Computed values

Rb2NaNbSe4 (I-42m)
functional: SevenNet-0 (machine-learned potential)
mean atomic volume: 34 Å^3/atom

In3P2As (P-3m1), -1% uniaxial strain along [0001]
functional: optB88-vdW
mean atomic volume: 22 Å^3/atom

carborundum (Imm2, No. 44), pressure: 2 GPa
functional: HSE06
mean atomic volume: 11 Å^3/atom
lab value: SiC (R3m) at ambient pressure: volume 10.33 Å³/atom (diffraction)

magnesium diiodide (R-3m, No. 166)
functional: LDA
mean atomic volume: 32 Å^3/atom
lab value: MgI2 (P-3m1): volume 34.18 Å³/atom (150 K, diffraction)